First-principles data

Crystal; Space group; System; Method; Remark; Result; measured
NaSn2; C2/m; -; r²SCAN; -; energy of formation -0.19 eV per atom; formation enthalpy = -62.75 kJ/mol, or -0.2168 eV/atom (298 K, acid solution calorimetry)
WC-type MoP; -; (10-11) surface; r²SCAN; on the Mo side of (10−11), nearest to Mo; "barrier to splitting adsorbed NH3 in r2SCAN 0.97 eV; energy of NH3's fragments side by side in r2SCAN -1.93 eV; transition-state energy for splitting NH3 in r2SCAN -0.114 eV"; -
F3LiMg; R3c; -; r²SCAN+U, scaled to measurement; -; energy of Mn²⁺'s emission from r2SCAN+U 2.04 eV; -
CrCu23O24; P-1; -; r²SCAN+U; -; net moment 0.00 μB per atom; -
AgBO4Zn2; I-42m; -; r²SCAN; -; volume 10.4 Å³ per atom; -
CaPdSn; Pnma; (101) surface; RPBE; -; "adsorption energy of O by RPBE -0.71 eV; adsorption energy of CO by RPBE -0.96 eV; adsorption energy of O less that of CO by RPBE 0.25 eV"; -
orthorhombic GaLaO3; Pnma; -; GW (G0W0 from r²SCAN); -; theoretical band gap 5.80 eV; band gap = 4.4 eV
Sr3Ga4O9; P-1; -; DD-RSH-CAM with spin-orbit coupling; -; theoretical band gap 6.60 eV; -
BaC2O2N2; R-3c; -; HSE; -; "theoretical least direct gap 6.05 eV; theoretical band gap with spin-orbit coupling 6.00 eV"; -
O7Pb2Tb2; Fd-3m; -; HSE; 4f levels left out; theoretical least direct gap 2.32 eV; -
antiperovskite Ca3OSn; -; (110) surface; r²SCAN; on (110), with the saddle 0.36 eV below the gas; barrier to splitting gaseous NH3 in r2SCAN 0.00 eV; -
HgGa4As4Se; Cm; -; HSE06+D3; -; "theoretical least direct gap 1.21 eV; theoretical band gap with spin-orbit coupling 1.10 eV; density 6.17 g/cm³; energy above competing phases 14 meV/atom"; -